manganese sulfide (R-3m), -1.5% biaxial strain in the (0001) plane by DFT (PBE) → strain normal to the (0001) plane 1.270 %
ordered Cd0.25Zn0.75S (P3m1), +2% biaxial strain in the (0001) plane by HSE06 hybrid DFT → calculated band gap 2.83 eV; vs experiment: Cd0.25Zn0.75S (alloy, P63mc): band gap 3.2 eV (film, optical absorption)
ordered GaSe0.5S0.5 (R3m) by PET-OMAD-S+D3(BJ) (machine-learned potential) → volume 21.4 Å³/atom
ZrTiCaBaO6 (F-43m), on the lattice of SrCaTiZrO6 by r2SCAN meta-GGA (remark: doubtful) → hole mass (harmonic mean over directions) 1.223 m_e
ordered GeTe0.5S0.5 (P4/mmm) by r2SCAN meta-GGA → formation energy 0.03 eV/atom
NbPBr (P-6m2) by PBE+D3(BJ) → density of states within about 0.4 eV of the Fermi level 0.685 states/eV per atom
YGaAl2N4 (P-42m) by DFT (PBEsol) → elastic constant C13 140.1 GPa, elastic constant C33 221.7 GPa, elastic constant C44 74.55 GPa
Pb2RbPBr2 (P-6m2) by DFT (PBEsol) → formation energy -0.82 eV/atom
CuAgO4 (Imma) by MACE-MPA-0 (machine-learned potential) → shear modulus (Hill average) 7.19 GPa, Young's modulus (Hill average) 20.18 GPa, Poisson's ratio (Hill average) 0.402, longitudinal speed of sound in a polycrystal 3.104 km/s, transverse speed of sound in a polycrystal 1.255 km/s, elastic Debye temperature 174.4 K
Na5MnO4 (Pmn21), spins ferromagnetic by PW91 (remark: doubtful: it includes the strain energy of another functional's geometry) → formation energy -1.46 eV/atom
molybdenum by DFT (PBEsol) → elastic constant C44 107.2 GPa, Poisson's ratio (Hill average) 0.305, longitudinal speed of sound in a polycrystal 6.593 km/s, transverse speed of sound in a polycrystal 3.490 km/s, elastic Debye temperature 467.7 K; vs experiment: C44 109 GPa (body-centered cubic, quoted earlier experiment), Poisson's ratio 0.307, longitudinal speed of sound 6300 m/s (typical value), transverse speed of sound 3500 m/s (polycrystal), Debye temperature 460 K (calorimetric, low-temperature specific heat)
ZrY2Ba (P-6m2) by PET-MAD-S 1.6 (machine-learned potential) → shear modulus (Hill average) 11.03 GPa, Young's modulus (Hill average) 29.46 GPa, elastic constant C11 52.48 GPa, elastic constant C12 31.62 GPa, elastic constant C13 10.19 GPa, elastic constant C33 60.48 GPa